DFT results

| Compound | Symmetry | Theory | Result | experiment |
|---|---|---|---|---|
| Ba4Ag3Ge20 | Pm-3n | revPBE+D3 | lattice parameter a 10.827 angstrom | a = 10.847 Å (clathrate type I, 298 K) |
| D022 Ni₃V | - | LAK | lattice parameter a 3.541 angstrom; lattice parameter c 7.242 angstrom | a = 3.54, c = 7.22 Å (D0_22) |
| Bi₂Ge₃O₉ | #176 | r²SCAN+rVV10 | lattice parameter a 6.953 angstrom; lattice parameter c 9.804 angstrom | a = 7.006, c = 9.786 Å (diffraction) |
| β1-trinickel silicide | - | HSE06 | lattice parameter a 3.462 angstrom | a = 3.5 Å (L1_2) |